Computed values

La2NiTiO6 [P4/mmm]; RPBE; density of states within about 0.2 eV of the Fermi level: 0.173 states/eV per atom; spin polarisation near the Fermi level: 8.18 %
RhCuAl4 [Cmmm], pressure: 15 GPa; SCAN; density of states within about 0.2 eV of the Fermi level: 0.367 states/eV per atom
TiMoS4 [P-6m2], -3% biaxial strain in the (0001) plane; r2SCAN+D3(BJ) (remark: doubtful); density of states within about 0.2 eV of the Fermi level: 0.109 states/eV per atom
PtCo3Si4 [R3]; PBEsol; density of states within about 0.2 eV of the Fermi level: 0.438 states/eV per atom
YHg [R-3m]; rSCAN; density of states within about 0.2 eV of the Fermi level: 0.745 states/eV per atom; mean Fermi velocity: 5.913 10⁵ m/s
shandite-type Co3In2S2, shear strain of +0.75% between the [0001] and [11-20] directions; PBEsol; density of states within about 0.2 eV of the Fermi level: 0.718 states/eV per atom; energy relative to the unstrained cell: 0.128 meV/atom; shear stress: 0.382 GPa
Ti5W3 [Im-3m]; PBE; density of states within about 0.2 eV of the Fermi level: 1.675 states/eV per atom
NbMo3C2N2 [P3m1]; PBEsol; density of states within about 0.2 eV of the Fermi level: 0.276 states/eV per atom
WReSe4 [P-6m2], pressure: 3 GPa; r2SCAN; density of states within about 0.2 eV of the Fermi level: 0.498 states/eV per atom
Hf2ZrTiN4 [Cm], -3% (001) biaxial strain; PBE; density of states within about 0.2 eV of the Fermi level: 0.311 states/eV per atom
Nb2W2C3N [Fmm2]; r2SCAN; density of states within about 0.2 eV of the Fermi level: 0.354 states/eV per atom
Mg2CdBiCl3 [P4/mmm]; PBE (remark: doubtful); density of states within about 0.2 eV of the Fermi level: 0.020 states/eV per atom
MoTaTe4 [P-6m2], -1% biaxial strain in the (0001) plane; PBEsol; density of states within about 0.2 eV of the Fermi level: 0.588 states/eV per atom
TaVS5 [I4mm], pressure: 8 GPa; PBE; density of states within about 0.2 eV of the Fermi level: 0.449 states/eV per atom
V3Ni [Pm-3n]; LDA; density of states within about 0.2 eV of the Fermi level: 1.354 states/eV per atom
AgCuPdSn [F-43m]; PBEsol; density of states within about 0.2 eV of the Fermi level: 0.321 states/eV per atom; mean Fermi velocity: 10.37 10⁵ m/s
FeF2 [P42/mnm], same cell size and shape as CoF2; PBEsol; density of states within about 0.2 eV of the Fermi level: 1.287 states/eV per atom; spin polarisation near the Fermi level: -100 %; largest spin moment on one atom: 3.564 μB; vs experiment: unstrained FeF2 (rutile, P42/mnm): ordered moment = 3.93 μB (single crystal, for Fe, high-energy nonresonant magnetic x-ray diffraction)
Ni8CO [P4/mmm]; PBEsol; density of states within about 0.2 eV of the Fermi level: 1.341 states/eV per atom; spin polarisation near the Fermi level: -41.39 %; largest spin moment on one atom: 0.643 μB
MnGe [P213]; r2SCAN (remark: doubtful); density of states within about 0.2 eV of the Fermi level: 0.407 states/eV per atom
AgCu2Al [P-6m2]; PBEsol (remark: doubtful); density of states within about 0.2 eV of the Fermi level: 0.209 states/eV per atom
W2GeSi3 [Cm], under uniaxial strain of +2% in the [001] direction, other dimensions fixed; r2SCAN; density of states within about 0.2 eV of the Fermi level: 0.093 states/eV per atom; energy relative to the unstrained cell: 6.965 meV/atom; uniaxial stress, positive in tension: 7.968 GPa
SnZrSe2Te2, free-standing 2D crystal, -1.2% in-plane biaxial strain; MS2 (remark: doubtful); density of states within about 0.2 eV of the Fermi level: 0.159 states/eV per atom
Nb7V [P2/m], under uniaxial strain of +0.8% in the [010] direction; PBEsol; density of states within about 0.2 eV of the Fermi level: 1.492 states/eV per atom; energy relative to the unstrained cell: 0.262 meV/atom; uniaxial stress, positive in tension: 0.446 GPa
TaSSe [P-6m2], same cell size and shape as MoSSe; PBE+D3(BJ); density of states within about 0.2 eV of the Fermi level: 0.910 states/eV per atom
Co2NiCu [R3m], +0.8% biaxial strain in the (10-10) plane; AM05; density of states within about 0.2 eV of the Fermi level: 0.891 states/eV per atom; mean Fermi velocity: 3.209 10⁵ m/s; spin polarisation near the Fermi level: -59.41 %; largest spin moment on one atom: 1.580 μB
Pb2RuNbO6 [I4/m]; LDA; density of states within about 0.2 eV of the Fermi level: 0.385 states/eV per atom; spin polarisation near the Fermi level: -59.68 %; largest spin moment on one atom: 0.747 μB
ZrPdSe4 [P2/m]; rev-vdW-DF2; density of states within about 0.2 eV of the Fermi level: 0.306 states/eV per atom
CaHfNi2C2 [P-4m2], -3% (001) biaxial strain; PBE; density of states within about 0.2 eV of the Fermi level: 0.415 states/eV per atom; energy relative to the unstrained cell: 32.91 meV/atom; mean in-plane stress, positive in tension: -12.51 GPa
Si5C3Ge2 [Imm2], (001) in-plane biaxial strain of +3%, no out-of-plane cell relaxation; SCAN; density of states within about 0.2 eV of the Fermi level: 0.079 states/eV per atom
C49 TiSi2; PBEsol; density of states within about 0.2 eV of the Fermi level: 0.273 states/eV per atom
Ta2W3N5 [P-6m2]; rVV10; density of states within about 0.2 eV of the Fermi level: 0.358 states/eV per atom
Ag [Fm-3m]; revPBE; density of states within about 0.2 eV of the Fermi level: 0.281 states/eV per atom; mean Fermi velocity: 13.76 10⁵ m/s; Drude plasma energy (mean over directions): 8.864 eV; resistivity times mean free path, ρλ (mean over directions): 8.842 10⁻¹⁶ Ω m²; vs experiment: plasma energy = 9.12 eV (Drude model)